orthorhombic Ga3AlSbAs3 [Amm2, orthorhombic] by GW (G₀W₀@HSE06) -> calculated bandgap energy 0.9 eV
cubic BaCaZnCd [F-43m, cubic], fixed BaCaZnIn cell by vdW-DF-cx -> density of states within about 0.2 eV of the Fermi energy 0.788 states/eV per atom, average band velocity magnitude at EF 4.031 10⁵ m/s
rhombohedral Mg3Al2O6 [R3m, rhombohedral] by DFT (LDA) -> calculated bandgap energy 3.5 eV
tetragonal TaGeSi [P4/mmm, tetragonal] by DFT (LDA) -> density of states within about 0.2 eV of the Fermi energy 0.275 states/eV per atom
tetragonal MgCdSn2P4 [I-4, tetragonal] by r2SCAN+D3(BJ)-ATM -> hole effective mass mh* harmonically averaged over directions 0.274 m_0
hexagonal LiSrP [P-6m2, hexagonal], ε_biax = +2.4% in the (11-20) plane by CHGNet 0.3.0 (machine-learned potential) -> cell volume per atom 23 A^3/atom
rhombohedral PdNi2Sn4 [R-3m, rhombohedral], at 12 GPa by HSE12 -> calculated bandgap energy 0.0 eV
tetragonal FrCs4HBr4 [I4/m, tetragonal], uniaxially strained by -1.5% along [100] by DD-r2SCANH+SOC -> calculated smallest direct gap 5.902 eV
powellite (calcium molybdenum oxide) by PET-OMat-S (machine-learned potential) -> cell volume per atom 13 A^3/atom [measured: volume 12.99 Å³/atom (298 K, diffraction)]
orthorhombic TiNbAl2 [Pmn21, orthorhombic] by hybrid DFT (HSE06) -> K0 142 GPa
orthorhombic HfTaNb [Imma, orthorhombic] by PBEsol+DMFT -> long-time d-shell moment in the paramagnet (maximum over sites) 0.147 μ_B, maximum instantaneous local moment of a d shell 1.736 μ_B, quasiparticle mass renormalisation 1.033
trigonal ordered Ga0.125Al0.875N [P3m1, trigonal] by DFT (r2SCAN) (remark: without LO-TO splitting) -> ω_max(Γ) 884 1/cm
monoclinic K2ZnCdSTe2 [Cm, monoclinic] by DFT (PBEsol) -> mean electronic dielectric constant ε∞ 5.996, orientationally averaged refractive index in the long-wavelength limit 2.449
cubic MgK2ZnH6 [Fm-3m, cubic] by PET-MAD-S 1.6 (machine-learned potential) -> cell volume per atom 12 A^3/atom
trigonal HfTiSnO6 [P312, trigonal], at 4.5 GPa by DFT (r2SCAN) -> cell volume per atom 11 A^3/atom
tetragonal LaSc2Ga2 [I4/mmm, tetragonal] by LAK -> density of states within about 0.2 eV of the Fermi energy 0.703 states/eV per atom
monoclinic ScCuSSe [C2/m, monoclinic] by DFT (PBEsol) -> cell volume per atom 19 A^3/atom
monoclinic Cd5ZnSeS3Te2 [Cm, monoclinic] by HISS+SOC -> calculated bandgap energy 1.6 eV
monoclinic SrPbCdO2ICl [Cm, monoclinic] by HISS+SOC -> calculated bandgap energy 3.7 eV
orthorhombic Mn5Ge [Cmmm, orthorhombic] by DFT (PBEsol) (remark: doubtful) -> K0 210 GPa
Ga2AlN3 [P-3m1] by HSE03 -> calculated smallest direct gap 3.794 eV [measured: Ga2AlN3 (alloy, P63mc): band gap 4.09 eV (film, photoluminescence peak)]
monoclinic MgCd2Zn3S6 [Cm, monoclinic] by DFT (r2SCAN) -> electron effective mass 0.20 m_0
trigonal Lu2CN2O2 [P-3m1, trigonal] by DFT (PBEsol) -> cell volume per atom 13 A^3/atom
hexagonal ZrPtIn [P-62m, hexagonal] by HSEsol -> lowest zone-centre optic mode frequency (negative when imaginary) 77.04 1/cm
Ga3Al2P5 [R3m] by DFT (PBEsol) (remark: without LO-TO splitting) -> ω_max(Γ) 462 1/cm
TaIr [P4/mmm], +1% uniaxial strain along [100] by LAK -> cell volume per atom 16 A^3/atom [measured: unstrained TaIr (Pmma): volume 15.47 Å³/atom (diffraction)]
monoclinic Sc2SnSeS3 [Cm, monoclinic] by hybrid DFT (HSE06) -> E_f -1.6 eV per atom
ScPd2Zn [P4/mmm] by rVV10 -> cell volume per atom 16 A^3/atom
tetragonal YTeBr [P4/nmm, tetragonal] by DFT (PBEsol) (remark: doubtful) -> static k value 22
orthorhombic ordered Mg0.5Zn0.5O [Pmn21, orthorhombic] by DFT (PBEsol) (remark: without LO-TO splitting) -> ω_max(Γ) 581 1/cm
CsAg2RhF6 [R-3], +1.6% uniaxial strain along [11-20] by hybrid DFT (HSE06) -> calculated bandgap energy 3.9 eV
monoclinic CuAl3 [P21/m, monoclinic], fixed AgAl3 cell by r2SCAN+SOC -> density of states within about 0.2 eV of the Fermi energy 0.339 states/eV per atom